When KGeRuO5 [C2/c, No. 15] is calculated with r2SCAN, the volume per atom is 12.9 A^3/atom.

We ran r2SCAN+rVV10 on Mn4CrS5 [Cmc2_1, No. 36] and found that its volume per atom is 20.8 A^3/atom.

We ran r2SCAN on ScTa3N4 [P6_3/mmc, No. 194] and found that its volume per atom is 10.7 A^3/atom.

We ran r2SCAN on lutetium niobate [P4/nbm, No. 125] and found that its volume per atom is 11.7 A^3/atom.

When Rb2TcF6 [P-3m1, No. 164] is calculated with r2SCAN, the volume per atom is 16.4 A^3/atom. Experimentally, it has a volume of 16.21 Å³/atom (200 K, diffraction).

When U2As [Pnma, No. 62] is calculated with r2SCAN, the volume per atom is 21.1 A^3/atom.

We ran HSE06+D3 on La2CdSe4 [I-42d, No. 122] and found that its volume per atom is 24.7 A^3/atom.

When L10 PtCd is calculated with r2SCAN, the volume per atom is 17.0 A^3/atom.

When Mn2Ge5O12 [P-1, No. 2] is calculated with r2SCAN+U+rVV10, the volume per atom is 10.8 A^3/atom.

We ran r2SCAN on LiSr2NiH6 [Fm-3m, No. 225] and found that its volume per atom is 10.6 A^3/atom.

We ran r2SCAN on MnV2N3 [P-62m, No. 189] and found that its volume per atom is 8.5 A^3/atom.

We ran r2SCAN on RbHfTaO5 [C2/m] and found that its volume per atom is 15.8 A^3/atom.

When NaLiSb2O4 [P-1, No. 2] is calculated with r2SCAN, the volume per atom is 16.9 A^3/atom.

We ran r2SCAN on BaNiSi3 [I4mm] and found that its volume per atom is 18.5 A^3/atom.

When Pt2B [P41] (no spin) is calculated with r2SCAN, the volume per atom is 13.3 A^3/atom.

When iron oxychloride [Cm, No. 8] is calculated with r2SCAN+U, the volume per atom is 17.1 A^3/atom. Experimentally, FeOCl (Pmmn) has a volume of 16.47 Å³/atom (diffraction).

When ZnNiO2 [I4_1/amd, No. 141] is calculated with r2SCAN, the volume per atom is 9.4 A^3/atom.

When Cs2FeCl4 [Imma, No. 74] is calculated with r2SCAN+U+rVV10, the volume per atom is 31.0 A^3/atom.

When Na5Cu3Au2O10 [P-1, No. 2] is calculated with r2SCAN+rVV10, the volume per atom is 12.0 A^3/atom.

When LiScSiO4 [Cmcm, No. 63] is calculated with r2SCAN, the volume per atom is 10.4 A^3/atom. As measured, LiScSiO4 (Pnma) has a volume of 10.70 Å³/atom (diffraction).

When KAuPb [P6_3/mmc, No. 194] is calculated with HSE06, the volume per atom is 31.6 A^3/atom.

When Ca3B10C4 [Amm2] (no spin) is calculated with r2SCAN, the volume per atom is 10.7 A^3/atom.

When KAlC [P4/nmm, No. 129] is calculated with r2SCAN, the volume per atom is 23.4 A^3/atom.

We ran r2SCAN on Rh3Sb2S2 [I213] and found that its volume per atom is 18.7 A^3/atom.

When YIn2N3 [Cmc2_1, No. 36] is calculated with r2SCAN, the volume per atom is 16.4 A^3/atom.

When ZrAl4C4 [R-3m, No. 166] is calculated with r2SCAN, the volume per atom is 11.8 A^3/atom.

When Au3TeBr [R3m, No. 160] is calculated with r2SCAN+D4, the volume per atom is 27.8 A^3/atom.

When ordered CuBr0.2Cl0.8 [I-4, No. 82] is calculated with PBE, the volume per atom is 20.6 A^3/atom.

We ran PBE on BaYCo2O5 [P4/mmm, No. 123] and found that its volume per atom is 12.5 A^3/atom. Experimentally, BaYCo2O5 (P4/mmm) has a volume of 12.61 Å³/atom (diffraction).

When KCoSnO4 [P2_1/m, No. 11] is calculated with r2SCAN+U, the volume per atom is 14.1 A^3/atom.

When VPt3 [P6_3/mmc, No. 194] is calculated with PBE, the volume per atom is 15.0 A^3/atom. Experimentally, VPt3 (Pm-3m) has a volume of 14.49 Å³/atom (diffraction).

We ran r2SCAN on K3Ru2O8 [R-3m, No. 166] and found that its volume per atom is 16.7 A^3/atom.